Calculated properties

- Na3BrI2 (P-3m1, No. 164), (0001) biaxial strain, ε = +1%: PET-OMAD-S (machine-learned potential) atomic volume 31 Å^3/atom
- copper silver selenide (P4/nmm, No. 129), ε_[110] = +0.5%, uniaxial: vdW-DF-C09 theoretical E_g 0.0 eV
- δ-MgB2H8: DFT-r2SCAN electron effective mass m* 0.60 mₑ
- InAl2Sb3 (P3m1, No. 156), ε_[1-100] = +1.5%, uniaxial: GW (G0W0 from PBE) theoretical E_g 0.9 eV
- ordered CdS0.5Se0.5 (Cm, No. 8): PET-MAD-S 1.6 (machine-learned potential) formation energy from the elements -0.8 eV atom⁻¹
- PdNi2 (Immm): MACE-MPA-0 (machine-learned potential) G_H 72.95 GPa, Young's modulus (Voigt–Reuss–Hill average) 193.0 GPa, Poisson's ratio ν_H in the Hill approximation 0.323, speed of sound (longitudinal, polycrystalline) 5.314 km s⁻¹, transverse elastic wave velocity in the polycrystal 2.717 km s⁻¹, elastic Debye temperature θ_D 390.1 K
- SnPtTe4 (P2/m), -1% uniaxial strain along [010]: PBE+D3(BJ) first-shell Sn bond distance (max.) 2.985 Å, average Poisson strain 0.351 %
- ordered Sn0.75Ge0.25O (C2/m, No. 12): GLLB-SC theoretical E_g 3.0 eV
- Li2PbHfSe4 (Pmm2): DFT-PBE atomic volume 24 Å^3/atom
- indium arsenide, ε_[001] = -2%, uniaxial: DFT-r2SCAN atomic volume 28 Å^3/atom [experimental value: unstrained InAs (F-43m): volume = 27.79 Å³/atom (diffraction)]
- α-sodium aluminate, (0001) biaxial strain, ε = +2.4%: HSE06@PBE theoretical E_g 6.0 eV
- TaW (P2/m, No. 10): DFT-PBE formation energy from the elements 0.0 eV atom⁻¹
- indium monoselenide, nanosheet: PBE+D3(BJ)+SOC ionisation energy 6.0 eV
- nickel dioxide, nanosheet, +1.5% equibiaxial in-plane strain: DFT-PBEsol ⟨d_NN⟩ 1.872 Å, thickness excluding van der Waals radii 1.833 Å, shortest Ni–X distance (X in the first shell) 1.872 Å, first-shell Ni bond distance (max.) 1.872 Å
- La2FeAlO6 (P4/mmm): DFT-r2SCAN DOS within ~0.2 eV of E_F 0.233 states/eV per atom, spin polarisation near the Fermi level -52.41 %
- KCaBr2I (Pmma, No. 51): DFT-PBE crystal density 2.988 g/cc, ⟨d_NN⟩ 3.025 Å, a-axis lattice constant 8.427 Å, b-axis length 5.684 Å, cell length c 8.488 Å, K-site bond length averaged over the 11 nearest neighbours 4.089 Å
- Ba2SbVO6 (P4/mmm, No. 123), spins antiparallel between neighbouring (110) planes: DFT-PBE net magnetic moment μ 0.0 Bohr magnetons per atom
- WTiSi2 (Pmm2), +2% biaxial strain in the (001) plane: DFT-PBEsol DOS within ~0.2 eV of E_F 0.399 states/eV per atom, mean carrier speed at the Fermi energy 6.108 10⁵ m/s, ⟨σ_∥⟩ (tension positive) 6.399 GPa
- Zr2N2S (P-3m1, No. 164), (11-20) biaxial strain, ε = +2.4%: DFT-PBE harmonic mean of the directional hole effective masses 0.440 mₑ, strain energy 13.14 meV/atom, ⟨σ_∥⟩ (tension positive) 5.894 GPa
- alpha-magnesium sulfate, (001) biaxial strain, ε = -1%: DFT-PBEsol atomic volume 11 Å^3/atom [experimental value: unstrained MgSO4 (Cmcm): volume = 11.03 Å³/atom (300 K, diffraction)]
- tetrairon nitride (Pm-3m, No. 221): DFT (LDA) compression modulus 276 GPa [experimental value: bulk modulus = 144.4 GPa (cubic, powder, 300 K, synchrotron XRD in diamond anvil cell)]
- BaSrTiZrO6 (Pmmm, No. 47): DFT-PBE electron effective mass m* 0.58 mₑ
- Mn6IrNiN2 (P4/mmm, No. 123): DFT (LDA) (remark: without LO-TO splitting) highest Γ-point phonon frequency 781 cm⁻¹
- BaNCSCl (P21/m, No. 11): DFT-PBE (remark: doubtful) harmonic mean of the directional hole effective masses 2.641 mₑ
- body-centered tetragonal tin (I4/mmm, No. 139), ε_[100] = -1.2%, uniaxial: AM05 DOS within ~0.2 eV of E_F 0.538 states/eV per atom, mean carrier speed at the Fermi energy 15.16 10⁵ m/s, strain energy 0.541 meV/atom, tension-positive uniaxial stress -0.410 GPa
- ordered K0.5Na0.5I (R-3m, No. 166), (0001) biaxial strain, ε = -1.5%: PET-MAD-S 1.6 (machine-learned potential) strain energy 1.322 meV/atom, ⟨σ_∥⟩ (tension positive) -0.358 GPa
- SrPbTi2S6 (P4/mmm, No. 123): DFT-PBEsol atomic volume 21 Å^3/atom
- SnGe3Se3Te (Pm), +1.5% uniaxial strain along [010], other dimensions held: DFT (LDA) harmonic mean of the directional hole effective masses 0.324 mₑ
- lutetium nickel borocarbide (I4/mmm, No. 139): DFT-r2SCAN DOS within ~0.2 eV of E_F 0.473 states/eV per atom
- MgCd2S3 (Pmn21, No. 31): DFT-PBEsol harmonic mean of the directional hole effective masses 0.608 mₑ
- Ag2AuSn (P3m1, No. 156): DFT (LDA) formation energy from the elements 0.1 eV atom⁻¹
- HgMg2SeTe2 (I-4m2): PET-OMat-S (machine-learned potential) (remark: without LO-TO splitting) highest Γ-point phonon frequency 271 cm⁻¹